First-principles data

Within r²SCAN+D3(BJ)-ATM, NaSr₂InI₄Br₂ in P1, no. 1 is found to have an effective mass of electrons of 0.97 m_e. LiMgBi in P6₃mc, no. 186 was studied in PBE0, where its calculated E_gap equals 1.27 eV. As measured, LiMgBi (antifluorite type, F-43m) has a band gap of 0.4 eV. BaCu₂Si in P6₃/mmc, no. 194 was studied in hybrid DFT (HSE06), where its formation energy per atom equals -0.28 eV per atom. Within DD-PBE0, ScTl₂InCl₆ in R3, no. 146 is found to have a calculated minimum vertical band gap of 4.521 eV. InGaAl₄Sb₆ in P3m1, no. 156 was studied in GW (G0W0 from r²SCAN), where its calculated minimum vertical band gap equals 0.978 eV. MnCo₂Sn in P4/mmm, no. 123 was studied in HSEsol, where its calculated E_gap equals 0.00 eV. ScTiAl4 in F-43m was studied in PET-OMat-S (machine-learned potential), where its G_VRH equals 80.65 GPa, its Young's modulus (Voigt–Reuss–Hill average) equals 190.2 GPa, its C11 equals 210.4 GPa, its C12 equals 43.05 GPa, its C44 equals 78.70 GPa and its Voigt-Reuss-Hill Poisson ratio ν_VRH equals 0.179. In₂Al₂PAs₃ in P4̄m2, no. 115 ((110) biaxial strain, ε = +2%) was studied in PET-MAD-S 1.6+D3(BJ) (machine-learned potential), where its lowest Γ-point phonon frequency excluding acoustic modes (imaginary reported as negative) equals 60.65 1/cm. Within DFT (PBEsol), Y₂NiZnSi₂ in Pmm2, no. 25 (remark: without LO-TO splitting) is found to have a maximum zone-center phonon frequency (no LO-TO splitting) of 376 1/cm. Within DFT-LDA, K2TiTaO6 in Fm-3m is found to have a V/N of 12.0 Å³ per atom. Within DFT (r2SCAN), RbKAgNbO₄ in I4̄, no. 82 is found to have a largest normal-mode wavenumber at the simulation cell's Brillouin-zone center of 812.9 1/cm. Within DFT (PBEsol), Cs₂NaFeCl₆ double perovskite in Fm3̄m, no. 225 (applied [001]–[110] shear of +1.5%) is found to have a net spin moment of 0.50 Bohr magnetons per atom. Within DFT (r2SCAN), Gd₂Si₂O₇ in C2/m, no. 12 ((100) biaxial strain, ε = -0.75%) is found to have a lowest Γ-point phonon frequency excluding acoustic modes (imaginary reported as negative) of 73.87 1/cm. VIr2Rh in P4/mmm was studied in optB88-vdW, where its C13 equals 207.5 GPa, its C33 equals 478.1 GPa, its C44 equals 235.9 GPa, its Voigt-Reuss-Hill Poisson ratio ν_VRH equals 0.234, its longitudinal sound velocity v_l (polycrystalline) equals 5.918 km s⁻¹ and its aggregate shear-wave velocity V_S equals 3.489 km s⁻¹. B3 ZnO ([001] axis strained uniaxially by +2.4%) was studied in PET-OMAD-S (machine-learned potential) (remark: without LO-TO splitting), where its maximum zone-center phonon frequency (no LO-TO splitting) equals 389 1/cm. In the lab, unstrained ZnO (P63mc) shows a highest zone-centre phonon of 551.7 cm⁻¹ (single crystal, 10 K, inelastic neutron scattering). ordered CdBr₁.₂₅Cl₀.₇₅ in Pm, no. 6 was studied in r²SCAN+D3(BJ), where its V/N equals 27.5 Å³ per atom. Cu₂Te₂S in C2/m, no. 12 (in the unit cell of Ag₂Te₂S) was studied in DFT-LDA, where its calculated E_gap equals 0.00 eV. Within r²SCAN+SOC, SrCuIn₃ in I4mm, no. 107 is found to have a calculated E_gap of 0.00 eV. Within r²SCAN+D3(BJ), Hf₂ZrSSe₅ in P3m1, no. 156 (in the unit cell of Hf₂TiSSe₅) (remark: without LO-TO splitting) is found to have a maximum zone-center phonon frequency (no LO-TO splitting) of 318 1/cm. Within r²SCAN+D3(BJ), Hf3S5Te in R3 is found to have a V/N of 24.4 Å³ per atom. Within DFT (PBEsol), TiCrRu₂Ir₄ in P4/mmm, no. 123 is found to have a V/N of 13.6 Å³ per atom. Within HISS, Al₄PAsSb₂ in Pmm2, no. 25 is found to have a V/N of 25.0 Å³ per atom. HfPd₂Al in P4/mmm, no. 123 was studied in M06-SX, where its calculated E_gap equals 0.00 eV. In experiments on HfPd2Al (L2_1, Fm-3m), the band gap is 0 eV (a metal, no gap). Within DFT (PBEsol), SrCaSc₂As₂O₂ in Pm, no. 6 (remark: doubtful: it relaxed to a cell whose proportions differ from the given one's by over 8%) is found to have a DOS within ~0.2 eV of E_F of 0.030 states/eV per atom. Na₂YBiO₄ in P2/m, no. 10 (under 2.5 GPa) was studied in r²SCAN+D3(BJ)-ATM (remark: without LO-TO splitting), where its maximum zone-center phonon frequency (no LO-TO splitting) equals 495 1/cm. Within DFT (PBEsol), Be₂SnSiP₄ in I4̄, no. 82 is found to have a hole eff. mass (directional harmonic avg.) of 0.258 m_e, a G_VRH of 58.62 GPa, a Young's modulus (Voigt–Reuss–Hill average) of 143.7 GPa, a C11 of 145.2 GPa and a C12 of 58.43 GPa. Within GAM, MoSe₃ in Im3̄, no. 204 is found to have a formation energy per atom of 0.15 eV per atom. LuSeF in P6₃/mmc, no. 194 was studied in AM05, where its formation energy per atom equals -2.75 eV per atom. Rh5Pb3 in Cmmm was studied in DFT (r2SCAN) (remark: without LO-TO splitting), where its maximum zone-center phonon frequency (no LO-TO splitting) equals 200 1/cm. MgGa₂Se₃Te in P1, no. 1 ([010] axis strained uniaxially by -0.75%) was studied in DFT (r2SCAN), where its calculated E_gap equals 2.19 eV. Within DFT (PBEsol), RuNi3Si8 in Pm-3m (+1.6% biaxial strain in the (001) plane) is found to have a phonon-limited in-plane resistivity ρ_ab at room temperature of 12.91 μΩ-cm, a 300 K lattice-scattering resistivity along c of 13.68 μΩ-cm, an electron-phonon coupling parameter of 0.236 and an average distance an electron travels between collisions at room temperature of 16.46 nm. Within hybrid DFT (HSE06), K₂HfF₄Cl₂ in C2/m, no. 12 is found to have an effective mass of electrons of 2.89 m_e.